{"formula": "hexagonal AsNaSr", "sg": "P6̄2m", "xc": "DFT (r2SCAN)", "volume [Å³ per atom]": 27.1, "expt.": "volume 27.04 Å³/atom (diffraction)"}
{"formula": "rhombohedral La₉Ni₃₈", "sg": "R3̄m", "xc": "DFT (r2SCAN)", "volume [Å³ per atom]": 14.5}
{"formula": "BaLu2S4", "sg": "Cmcm", "xc": "DFT (r2SCAN)", "volume [Å³ per atom]": 24.8, "expt.": "BaLu2S4 (Pnma): volume 24.44 Å³/atom (293 K, diffraction)"}
{"formula": "hexagonal CaGaNi", "sg": "P6₃/mmc", "xc": "DFT (r2SCAN)", "volume [Å³ per atom]": 20.0}
{"formula": "tetragonal Ga₂GeZr", "sg": "I4̄m2", "xc": "DFT (r2SCAN)", "volume [Å³ per atom]": 17.2}
{"formula": "star-of-David phase of 1T-S₂Ta", "sg": "P3̄", "xc": "r2SCAN+rVV10", "volume [Å³ per atom]": 19.7, "expt.": "S2Ta (Fmm2): volume 35.06 Å³/atom (diffraction)"}
{"formula": "rhombohedral C₂N₆Si₃", "sg": "R3̄c", "xc": "hybrid DFT (HSE06)", "volume [Å³ per atom]": 8.8}
{"formula": "monoclinic BaBeFO₄P", "sg": "P2₁/c", "xc": "DFT (r2SCAN)", "volume [Å³ per atom]": 13.5, "expt.": "BaBeFO4P (P1): volume 12.49 Å³/atom (diffraction)"}
{"formula": "triclinic S₃Sc₂", "sg": "P1̄", "xc": "DFT (r2SCAN)", "volume [Å³ per atom]": 21.4}
{"formula": "CsAgZrS3", "sg": "P21/m", "xc": "r2SCAN+rVV10", "volume [Å³ per atom]": 25.6}
{"formula": "BeAu2HfTe4", "sg": "P-42m", "xc": "hybrid DFT (HSE06)", "volume [Å³ per atom]": 29.4}
{"formula": "trigonal GdKO₁₆Sn₁₂Sr₂", "sg": "P3", "xc": "DFT (r2SCAN)", "volume [Å³ per atom]": 18.5}